1. trigonal ordered Sn₀.₅Ge₀.₂₅Si₀.₂₅ (P3m1, trigonal), In_Sn center (next to 4 Ge), 1 in 16: GGA-PBE (remark: doubtful: it includes the strain energy of another functional's geometry) substitution energy E_sub 0.12 eV
2. tetragonal ordered Sn₀.₇₅Ge₀.₂₅O₂ (I4̄2m, tetragonal): GGA-PBEsol cell volume per atom 10.9 Å^3/atom
3. monoclinic SnPtS₂Se₂ (Pm, monoclinic), neutral Va_Se center (site 2 of 4), 24-atom cell: PBE+D3(BJ) average nearest-neighbor outward relaxation at the defect site -0.034 Å, maximum atomic displacement in the host lattice 0.690 Å
4. rhombohedral lead metagermanate (PbGeO₃) (R3̄c, rhombohedral), neutral Pb_Ge center, 40-atom cell, from the pure elements: MACE-MPA-0+D3(BJ) (machine-learned potential) E_f 2.90 eV
5. tetragonal Pt₅InAs (P4/mmm, tetragonal), neutral Pt_As center, 28-atom cell: vdW-DF-cx density of states within about 0.4 eV of the Fermi energy 0.499 states/eV per atom
6. (100)-oriented orthorhombic TaWN₂ surface (Imm2, orthorhombic), 7.3 Å film: PET-OMat-S (machine-learned potential) surface energy γ 2.19 J m⁻²
7. (111)-oriented L12 Fe₃Ni surface, 6.0 Å film: GGA-PBE net spin moment 2.16 Bohr magnetons per atom
8. Ga4SbAs3 (P-43m): DFT-LDA isotropic shear modulus μ (Hill approximation) 41.20 GPa, Hill-averaged Young's modulus 103.0 GPa, alloy formation enthalpy from the F4̄3m parent compounds GaSb and GaAs 25.86 meV per atom, Poisson's ratio (Hill) 0.250, empirically predicted hardness HV 6.222 GPa, isotropic aggregate VP 4.729 km/s
9. rhombohedral Bi₂SSeTe (R3m, rhombohedral): PBE+D3 (remark: doubtful: the gap is so narrow that the bands may be inverted) electron effective mass 0.14 mₑ
10. tetragonal CaIrSi₃ (I4mm, tetragonal), Ga_Si center (5-fold site), 1 in 15: GGA-PBE density of states within about 0.4 eV of the Fermi energy 0.368 states/eV per atom
11. rhombohedral InCu₃O₂ (R3̄m, rhombohedral), Zn_Cu center, 1 in 12: GGA-PBEsol substitution energy E_sub 0.00 eV
12. (001)-oriented orthorhombic palladium monosilicide surface, 9.1 Å film: GGA-PBE density of states within about 0.2 eV of the Fermi energy 0.444 states/eV per atom
13. tetragonal BaMn₂P₂ (I4/mmm, tetragonal): PET-OMat-S (machine-learned potential) cell volume per atom 18.6 Å^3/atom
14. hexagonal ordered In₀.₅Ga₀.₅S (P6₃mc, hexagonal), 2D sheet, 1 layer: PBE+D3(BJ) formation enthalpy -0.58 eV per atom
15. trigonal ordered Hf₀.₇₅Zr₀.₂₅Se₂ (P3̄m1, trigonal), 2D sheet, 2 layers: DFT-LDA IP 5.70 eV
16. cubic CsKMnH₆ (F4̄3m, cubic): GGA-PBEsol formation enthalpy -0.11 eV per atom
17. TiS2 (I-42d), (110) surface, 7.6 Å film: GGA-PBEsol (remark: doubtful: the cells may differ in a second way, such as a distortion that only some of them made, so their differences needn't come from the stated change) E_vac − E_CBM 5.51 eV
18. chalcopyrite CuInS2 (I-42d), (110) surface, 7.8 Å film: GGA-PBEsol E_vac − E_CBM 4.40 eV [lab value: CuInS2 (chalcopyrite, I-42d): electron affinity 4.04 eV]
19. triclinic ordered Sn₀.₂₅Ge₀.₃₇₅Si₀.₃₇₅ (P1, triclinic), neutral Ge_Sn center (next to 2 Ge, 1 Si and 1 Sn), 32-atom cell, from the pure elements: PET-MAD-S 1.6 (machine-learned potential) E_f -0.17 eV
20. D022 niobium trialuminide: rVV10+SOC (remark: doubtful: it includes the strain energy of another functional's geometry) formation enthalpy -0.42 eV per atom
21. W4Ge3Si5 (Amm2), Al substituting for Ge (site 2 of 3), 1 in 6: DFT-LDA density of states within about 0.4 eV of the Fermi energy 0.211 states/eV per atom
22. (100)-oriented monoclinic Pd₂Ni₃ surface (C2/m, monoclinic), 3.7 Å film: GGA-PBEsol work function 5.02 eV
23. BaCdAlSi2 (P3m1), neutral Cd vacancy, 30-atom cell: GGA-PBE average nearest-neighbor outward relaxation at the defect site -1.069 Å, maximum atomic displacement in the host lattice 1.190 Å
24. Mo4Re (C2/m): GGA-PBEsol density of states within about 0.2 eV of the Fermi energy 0.828 states/eV per atom
25. Ti (Fm-3m), (001) surface, 12.3 Å film: GGA-PBE average nearest-neighbor distance 2.824 Å, z_max − z_min of the slab's atomic positions 10.06 Å, minimum interatomic distance 2.785 Å
26. tetragonal ordered Hf₀.₅Zr₀.₅O₂ (I4₁/a, tetragonal), neutral Va_O center, 24-atom cell, from the pure elements: GGA-PBE E_f 5.95 eV
27. (112̄0)-oriented trigonal CaBe₂As₂ surface (P3̄m1, trigonal), 3.9 Å film: r²SCAN surface energy γ 0.63 J m⁻²
28. trigonal Nb₂CN (P3̄m1, trigonal), neutral Va_C center, under +2% of biaxial strain in the (0001) plane, 36-atom cell, from the pure elements: GGA-PBE (remark: doubtful: it includes the strain energy of another functional's geometry) E_f 1.30 eV
29. 3R-MoS2 (R3m), sheet, 2 layers: PBE+D3(BJ) (remark: doubtful) IP 5.35 eV [lab value: MoS2 (2H monolayer, P63/mmc): ionisation energy 6.02 eV (monolayer, UPS)]
30. orthorhombic ZrTiAl₂Sb₂ (F222, orthorhombic), neutral Ti_Sb center, 36-atom cell: r²SCAN density of states within about 0.4 eV of the Fermi energy 0.516 states/eV per atom
31. orthorhombic antimony sulfoiodide (SbSI) (Pnma, orthorhombic), Se_I center, 1 in 8: DFT-LDA calculated widest DOS gap near the Fermi level EF 1.224 eV, calculated E_LUMO − E_HOMO 0.000 eV [lab value: undoped SbSI (paraelectric orthorhombic Pnma): band gap 1.89 eV (single crystal, 300 K, optical absorption spectroscopy)]
32. (100)-oriented monoclinic ordered Ga₀.₅Al₀.₅ surface (C2/m, monoclinic), 18.9 Å film: GGA-PBEsol average nearest-neighbor distance 2.832 Å, z_max − z_min of the slab's atomic positions 16.85 Å, minimum interatomic distance 2.829 Å